Calculated properties

orthorhombic barium disilicide, ε_biax = +0.8% in the (010) plane by MACE-MPA-0 (machine-learned potential) => volume 29 Å³/atom; vs observed: unstrained BaSi2 (Pnma): volume 29.03 Å³/atom (diffraction)
intermetallic BaLu₃ (#123) by DFT-r2SCAN => volume 35 Å³/atom
Ba₃S₂Se (#164) by WC => volume 33 Å³/atom
CsKWO2F4 (Cm) by r2SCAN+D3(BJ)-ATM => volume 18 Å³/atom
Ca₃SSe₂ (#164) by DFT-r2SCAN => volume 25 Å³/atom
SnHg3S4 (P-43m) by TM => volume 28 Å³/atom
InAl₂N₃ (indium aluminum nitride) (#164), at p = 6 GPa by WC => volume 10 Å³/atom
Cu₇Si (copper silicide) (#225) by WC => volume 12 Å³/atom
TiPt2Ni (P4/mmm) by DFT-HSE06 => volume 14 Å³/atom
intermetallic Zr₂CoIr₃In₂ (#21), ε_biax = +2% in the (010) plane by DFT-PBEsol => volume 17 Å³/atom
Sb2SSe2 (C2/m) by rVV10 => volume 27 Å³/atom
intermetallic NiCuAg₃ (#8), at p = 4 GPa by AM05 => volume 14 Å³/atom